Nb3Mo2CN4 in Amm2, +1.5% biaxial strain in the (001) plane | RPBE | volume 11.1 Å³/atom
Al$_{2}$GaYN$_{4}$ in P2/m | DFT-PBEsol | volume 10.1 Å³/atom
SrSbSe$_{2}$F in P4/nmm, +2.4% (001) biaxial strain | SevenNet-l3i5+D3(BJ) (machine-learned potential) | volume 24.3 Å³/atom
NbFePb$_{2}$O$_{6}$ in P4/mmm, +0.75% (100) biaxial strain | PET-OMat-S (machine-learned potential) | volume 13.5 Å³/atom
TiHf$_{2}$Te$_{6}$ in P$\bar{3}$m1 | r²SCAN+D3(BJ) | volume 29.4 Å³/atom
VNbTaN$_{3}$ in P3m1, pressure: 8 GPa | SevenNet-l3i5 (machine-learned potential) | volume 9.8 Å³/atom
NbTaTiO$_{6}$ in C2/m | DFT-PBEsol | volume 11.3 Å³/atom
wurtzite AlAs in P6$_{3}$mc | DFT (LDA) | volume 22.5 Å³/atom; vs experimental value: AlAs (F-43m): volume = 22.67 Å³/atom (diffraction)